rock-salt titanium carbide (Fm-3m, No. 225), +1% strain applied along the [110] axis by DFT-PBEsol => V/N 10 Å³/atom; vs measured: unstrained TiC (Fm-3m): volume = 10.13 Å³/atom (diffraction)
indium phosphide (InP) (Cmc2₁, No. 36) by AM05 => V/N 26 Å³/atom; vs measured: InP (F-43m): volume = 25.41 Å³/atom (diffraction)
Y₂S₂Se (Immm, No. 71) by PET-OMat-S (machine-learned potential) => V/N 28 Å³/atom
La₆Sn₂ON (Fm-3m, No. 225) by BEEF-vdW => V/N 27 Å³/atom